Task: estimate the PBEsol+DMFT result for Pt3Rh (Pm-3m) (under 4 GPa pressure).
Answer: largest long-lived d-shell local moment in the paramagnetic state 0.243 μ_B, maximum instantaneous local moment of a d shell 1.292 μ_B and quasiparticle mass enhancement 1.098

Task: estimate the AM05 result for AgIn (P4/nmm).
Answer: ΔH_f 0.02 eV per atom

In experiments on unstrained CdCN2 (R-3m), the volume is 13.10 Å³/atom (diffraction).
Q: What does DFT-PBEsol give for CdCN2 (R-3m) (+1.5% uniaxial strain along [1-100])?
A: The mean atomic volume is 13.2 Å³ per atom.

Q: What does DFT-PBEsol give for ZrWGe2Si2 (C2/m)?
A: The ΔH_f is -0.32 eV per atom.

Task: estimate the hybrid DFT (HSE06) result for GeSi5 (P3m1) (-1.5% isotropic strain within the (0001) plane).
Answer: calculated E_g 0.98 eV

Q: What does DFT-PBEsol give for CoIn2 (P4/mmm)?
A: The compression modulus is 104 GPa.

Task: estimate the SevenNet-0 (machine-learned potential) result for Ba2MgH6 (P-3m1).
Answer: ΔH_f -0.49 eV per atom

Task: estimate the DFT-PBEsol result for TiNbVBi (I4/mmm) (-0.5% isotropic strain within the (100) plane) (remark: without LO-TO splitting).
Answer: highest optical phonon frequency at Γ 255 cm-1

Q: What does PBEsol+D3(BJ) give for AlGa3P2Bi2 (C2)?
A: The ΔH_f is -0.10 eV per atom.

Task: estimate the DFT (r2SCAN) result for Nb2Cr (I4/mcm) (remark: without LO-TO splitting).
Answer: highest optical phonon frequency at Γ 224 cm-1

Task: estimate the DFT-PBEsol result for Sc2AgF8 (C2/m) (remark: without LO-TO splitting).
Answer: highest optical phonon frequency at Γ 527 cm-1

Task: estimate the DFT-PBEsol result for RhCuAl2 (P4/mmm) (remark: without LO-TO splitting).
Answer: highest optical phonon frequency at Γ 371 cm-1